First-principles data

GaAlSb2 in I-42d, Hg substituting for Al, 1 in 10 by r2SCAN meta-GGA → substitution energy 1.2 eV
Mg6YAg4 in P-6m2, neutral V_Ag center (9-fold site), 33-atom cell, from the pure elements by r2SCAN+rVV10 (remark: doubtful: it includes the strain energy of another functional's geometry) → E_form 0.5 eV
InGa4As5 in I-4m2, (100)-oriented surface, 6.1 Å film by r2SCAN meta-GGA → surface energy σ 0.7 J m-2
Fe7Co in I4/mmm by MEAM (force field) → incompressibility 185 GPa
U2AsN2 in P-3m1, neutral V_As center, 30-atom cell by DFT-LDA → DOS within ~0.4 eV of E_F 1.942 states/eV per atom, DOS spin polarization near E_F 52.76 %, net spin magnetic moment per cell 18.01 Bohr magnetons, maximum site-projected spin moment 1.182 Bohr magnetons
Co2AlSi in P4/mmm, (110)-oriented surface, 3.8 Å film by DFT (PBEsol) → DOS within ~0.2 eV of E_F 0.905 states/eV per atom, DOS spin polarization near E_F -39.95 %, maximum site-projected spin moment 0.647 Bohr magnetons
CaCo2P2 in P4/nmm, (100)-oriented surface, 7.7 Å film by HISS → workfunction 4.0 eV
Cs3H2Br in P-3m1 by BLYP → computed widest band gap in the vicinity of the Fermi level 2.855 eV, computed ε(lowest unoccupied) − ε(highest occupied) 2.855 eV
Mg2Rh3Si in Cmmm by HSE06 hybrid DFT → DOS within ~0.4 eV of E_F 0.190 states/eV per atom
ScAgGe in P-62m by r2SCAN meta-GGA → unit-cell edge length a 6.888 angstrom, unit-cell parameter c 4.030 angstrom, mass density 6.782 g/cm³, ⟨d_NN⟩ 2.704 angstrom, shortest interatomic distance 2.613 angstrom [measured: a = 6.865 Å (Guinier powder X-ray diffraction)]
Mg3AlSc2Cd2 in Immm by r2SCAN meta-GGA → mass density 4.140 g/cm³, ⟨d_NN⟩ 2.967 angstrom, unit-cell edge length a 4.616 angstrom, unit-cell parameter b 4.711 angstrom, unit-cell parameter c 15.30 angstrom, mean Mg–neighbor distance (14 nearest neighbors) 3.216 angstrom
AuIn3, (100) thin film, about 10 Å thick by HISS+SOC → workfunction 4.1 eV
hexagonal ScRuSi, (10-10)-oriented surface, 5.9 Å film by r2SCAN+SOC → workfunction 3.9 eV
Mg3S2Se in Immm, (100)-oriented surface, 7.4 Å film by r2SCAN+SOC → ionization potential 5.4 eV
8H-SiC in P6_3mc, O_C center (site 3 of 4), 3.12% O by r2SCAN meta-GGA → net spin magnetic moment per cell 0.000 Bohr magnetons, maximum site-projected spin moment 0.000 Bohr magnetons
TiAu2 in I4/mmm by PBEsol+DMFT → maximum long-time d-shell magnetic moment in the paramagnetic phase 0.429 Bohr magnetons, maximum equal-time d-shell moment 1.687 Bohr magnetons
Pu in Fddd, (110)-oriented surface, 10.3 Å film by PBEsol+SOC → DOS within ~0.2 eV of E_F 2.326 states/eV per atom
La3GaO in P4/mmm, (110)-oriented surface, 5.3 Å film by r2SCAN meta-GGA → ⟨d_NN⟩ 2.601 angstrom, distance between the top and bottom atomic planes of the slab 2.865 angstrom, shortest interatomic distance 2.404 angstrom
Pd4Au3 in C2/m by DFT (PBEsol) → computed electronic band gap 0.0 eV
NiAl5, (110) thin film, about 8 Å thick, with Cu for the outermost Al by HSE06 hybrid DFT → workfunction 4.3 eV
Ga3AlSiO8 in Cm, N_O center (site 6 of 8), 1 in 16 by HSE06 hybrid DFT → computed widest band gap in the vicinity of the Fermi level 2.612 eV, computed ε(lowest unoccupied) − ε(highest occupied) 2.612 eV, net spin magnetic moment per cell 1 Bohr magnetons, maximum site-projected spin moment 0.640 Bohr magnetons
Na3HgF6 in R3, neutral Cu_i center, 30-atom cell, from the pure elements by HSE06 hybrid DFT (remark: doubtful: it includes the strain energy of another functional's geometry) → E_form -7.5 eV
Zn2SiO4-V, Co_Si center, 1 in 4 by HSEsol → computed ε(lowest unoccupied) − ε(highest occupied) 1.615 eV, net spin magnetic moment per cell 5 Bohr magnetons, maximum site-projected spin moment 3.170 Bohr magnetons
BiSb5Te8 in Immm by MACE-MPA-0 (machine-learned potential) → Voigt–Reuss–Hill shear modulus 16.82 GPa, VRH Young's modulus 42.69 GPa, highest phonon frequency at q = 0 for the cell used in the calculation 141.9 1/cm, excess enthalpy over a mechanical mixture of Cmmm Bi3Te4 and Cmmm Sb3Te4 -3.970 meV atom⁻¹, isotropic Poisson ratio (VRH) 0.270, v_L (polycrystal) 2.903 km s⁻¹
Ag3Cu7 in Pmmm, (110)-oriented surface, 8.1 Å film by DFT (PBEsol) (remark: doubtful) → DOS within ~0.2 eV of E_F 0.314 states/eV per atom
Ti3VO8 in P2/m, Cl substituting for O (site 4 of 4), 1 in 32 by r2SCAN+D3(BJ) → net spin magnetic moment per cell 5 Bohr magnetons, maximum site-projected spin moment 1.515 Bohr magnetons
LaPd4ZnAl2 in R-3m, In_Zn center, 1 in 4 by BLYP (remark: doubtful: it includes the strain energy of another functional's geometry) → substitution energy 1.2 eV
HfRh2Al5 in I4/mmm by PET-MAD-S 1.6 (machine-learned potential) → lowest Γ-point phonon frequency excluding acoustic modes (imaginary reported as negative) 107.7 1/cm
B5P2AsSb2 in C2, (100)-oriented surface, 15.3 Å film by HISS → E_vac − E_CBM 4.3 eV
Ta5AlSi2 in Fmmm, Pb substituting for Al, 1 in 4 by BLYP (remark: doubtful: it includes the strain energy of another functional's geometry) → substitution energy 2.6 eV
GaAl6P4As3 in Imm2, C substituting for P (site 2 of 2), 1 in 8 by r2SCAN meta-GGA → unit-cell edge length a 3.879 angstrom, unit-cell parameter b 27.29 angstrom, unit-cell parameter c 5.471 angstrom, mean dopant–neighbour distance over the 4 closest atoms 2.000 angstrom, change in average atomic volume -3.776 %
PtPdAgGa in P4mm, neutral Pt_Pd center, 32-atom cell, from the pure elements by r2SCAN+SOC (remark: doubtful: it includes the strain energy of another functional's geometry) → E_form 0.1 eV